Crystal  Space group  Case  experimental value  Functional  Mean atomic volume [Å³/atom]
Co2Cu  I4/mmm  -  -  DFT-PBEsol  10.7
CsNiCl3-type CsCdBr3  -  -  CsCdBr3 (P63mc): volume 34.87 Å³/atom (293 K, diffraction)  DFT-r2SCAN  35.3
ordered Sr0.5Ca0.5Co2Ga2  F222  (1,1) superlattice  -  DFT-r2SCAN  17.6
AlB2  P6/mmm  -  -  DFT-HSE06  8.5
ordered Ba0.5Sr0.5O  P-3m1  (2,2) superlattice  -  DFT-r2SCAN  18.7
Ni3Pd3Cd2  P-3m1  (2,2) superlattice  -  DFT-HSE06  14.9
ordered Ba0.5Sr0.5Se0.25S0.25Te0.5  Pm  (2,2) superlattice  -  DFT-PBEsol  35.0
Ti3S  Cmcm  -  -  DFT-PBEsol  14.6
TaCoNiSi3  R3m  -  -  DFT-PBEsol  13.8
Y2SeSF2  P2/m  (1,1) superlattice  -  DFT-r2SCAN  20.3
Ca2Pd4SnGeSi2  P4mm  2 + 2 superlattice  -  DFT-r2SCAN  19.0
ordered HfRuSi0.5Ge0.5  P-6m2  (2,2) superlattice  -  r2SCAN+SOC  16.2